DFT results

BaSr2Zr3O9 [P-3m1] by rigid-ion Morse (force field) → C44 129.5 GPa, Poisson's ratio νH in the Hill approximation 0.264, longitudinal sound speed in the polycrystalline material 7.535 km/s, S-wave velocity of the polycrystalline material 4.267 km/s, Debye temperature from elastic wave velocities 579.2 K
Ga3InSb4 [P3m1] by DFT-r2SCAN (remark: doubtful) → C44 23.18 GPa, Poisson's ratio νH in the Hill approximation 0.270, empirically predicted hardness HV 3.949 GPa, longitudinal sound speed in the polycrystalline material 3.872 km/s, S-wave velocity of the polycrystalline material 2.174 km/s, Debye temperature from elastic wave velocities 230.7 K
Li2NbBiO6 [R3] by PET-OMAD-S+D3(BJ) (machine-learned potential) → C44 45.80 GPa, Poisson's ratio νH in the Hill approximation 0.233, longitudinal sound speed in the polycrystalline material 4.905 km/s, S-wave velocity of the polycrystalline material 2.895 km/s, Debye temperature from elastic wave velocities 426.3 K
MnZnO2 [P3m1] by SevenNet-l3i5 (machine-learned potential) → C44 22.15 GPa
B1 cadmium telluride by DFT-PBEsol → C44 16.14 GPa, Poisson's ratio νH in the Hill approximation 0.327, longitudinal sound speed in the polycrystalline material 3.409 km/s, S-wave velocity of the polycrystalline material 1.728 km/s, Debye temperature from elastic wave velocities 191.9 K [measured: CdTe (F-43m): Debye temperature 161 K (calorimetric, low-temperature heat capacity); CdTe (zincblende, F-43m): Poisson's ratio 0.41, longitudinal speed of sound 3.4 km/s (300 K), transverse speed of sound 1.7 km/s (300 K)]
AsNiO3 [R-3c] by MACE-MPA-0 (machine-learned potential) (remark: not the ground state; doubtful: it relaxed to a cell whose proportions differ from the given one's by over 8%) → C44 54.26 GPa, Poisson's ratio νH in the Hill approximation 0.312, longitudinal sound speed in the polycrystalline material 6.253 km/s, S-wave velocity of the polycrystalline material 3.266 km/s, Debye temperature from elastic wave velocities 483.6 K
Na2TaNbO6 [R3] by MACE-MPA-0 (machine-learned potential) → C44 47.30 GPa
RuCuNi [I4mm] by PET-OMat-S (machine-learned potential) → C44 124.6 GPa, Poisson's ratio νH in the Hill approximation 0.320, longitudinal sound speed in the polycrystalline material 5.486 km/s, S-wave velocity of the polycrystalline material 2.824 km/s, Debye temperature from elastic wave velocities 408.7 K
SnSi2 [P3m1] by DFT-PBE → C44 38.11 GPa
CaCd2ZnO4 [P3m1] by SevenNet-l3i5 (machine-learned potential) → C44 17.37 GPa
ZrSi2C3 [P3m1] by SevenNet-0 (machine-learned potential) → C44 24.42 GPa, Poisson's ratio νH in the Hill approximation 0.367, longitudinal sound speed in the polycrystalline material 8.070 km/s, S-wave velocity of the polycrystalline material 3.700 km/s, Debye temperature from elastic wave velocities 537.3 K
RbMgInP2 [P-4m2] by PET-MAD-S 1.6 (machine-learned potential) → C44 3.76 GPa
cubic caesium germanium chloride [Pm-3m] by AM05 → C44 11.96 GPa, Poisson's ratio νH in the Hill approximation 0.263, longitudinal sound speed in the polycrystalline material 3.687 km/s, S-wave velocity of the polycrystalline material 2.091 km/s, Debye temperature from elastic wave velocities 225.0 K
Ti5C2N3 [R-3m] by MACE-MPA-0 (machine-learned potential) → C44 207.9 GPa, Poisson's ratio νH in the Hill approximation 0.214, longitudinal sound speed in the polycrystalline material 10.22 km/s, S-wave velocity of the polycrystalline material 6.164 km/s, Debye temperature from elastic wave velocities 948.8 K [measured: Ti5C2N3 (alloy, Fm-3m): Poisson's ratio 0.212 (298 K, sound velocity)]
wurtzite AlN [P63mc] by MACE-MPA-0 (machine-learned potential) → C44 101.4 GPa, Poisson's ratio νH in the Hill approximation 0.246, empirically predicted hardness HV 16.23 GPa, longitudinal sound speed in the polycrystalline material 10.00 km/s, S-wave velocity of the polycrystalline material 5.806 km/s, Debye temperature from elastic wave velocities 871.1 K [measured: C44 118 GPa (hexagonal, single crystal, 298 K), Poisson's ratio 0.237 (ceramic), Vickers hardness 1230 kgf/mm², or 12.06 GPa (wurtzite), longitudinal speed of sound 10.45 km/s (ceramic, sintered, 1-2% porosity, typical value), transverse speed of sound 6360 m/s, Debye temperature 950 K]
In4As3Sb [P3m1] by PET-OMat-S (machine-learned potential) → C44 16.40 GPa
Ir6PtNi [P-6m2] by MACE-MPA-0 (machine-learned potential) → C44 86.72 GPa, Poisson's ratio νH in the Hill approximation 0.337, longitudinal sound speed in the polycrystalline material 4.866 km/s, S-wave velocity of the polycrystalline material 2.413 km/s, Debye temperature from elastic wave velocities 332.3 K
rock-salt germanium carbide by DFT-r2SCAN → C44 158.7 GPa, Poisson's ratio νH in the Hill approximation 0.213, longitudinal sound speed in the polycrystalline material 7.193 km/s, S-wave velocity of the polycrystalline material 4.342 km/s, Debye temperature from elastic wave velocities 657.6 K
Hf2CB [R-3m] by PET-OMAD-S (machine-learned potential) → C44 158.3 GPa, Poisson's ratio νH in the Hill approximation 0.246, longitudinal sound speed in the polycrystalline material 5.459 km/s, S-wave velocity of the polycrystalline material 3.170 km/s, Debye temperature from elastic wave velocities 445.5 K
stannic oxide [R32] by rigid-ion Morse (force field) → C44 11.35 GPa, Poisson's ratio νH in the Hill approximation 0.387, longitudinal sound speed in the polycrystalline material 3.727 km/s, S-wave velocity of the polycrystalline material 1.601 km/s, Debye temperature from elastic wave velocities 175.3 K [measured: SnO2 (P42/mnm): Poisson's ratio 0.29 (298 K), longitudinal speed of sound 7.05 km/s; SnO2 (rutile, P42/mnm): transverse speed of sound 3.84 km/s, Debye temperature 563 K]
Cu2Mn2AsSb [P4mm] by MACE-MPA-0 (machine-learned potential) (remark: not the ground state) → C44 3.13 GPa
Li2HgSiTe4 [I-42m] by SevenNet-0 (machine-learned potential) → C44 9.59 GPa, Poisson's ratio νH in the Hill approximation 0.340, longitudinal sound speed in the polycrystalline material 2.680 km/s, S-wave velocity of the polycrystalline material 1.321 km/s, Debye temperature from elastic wave velocities 140.6 K
wurtzite aluminum antimonide by PET-MAD-S 1.6 (machine-learned potential) → C44 21.38 GPa
TiMo2AlCo8 [P3m1] by EAM (force field) → C44 40.00 GPa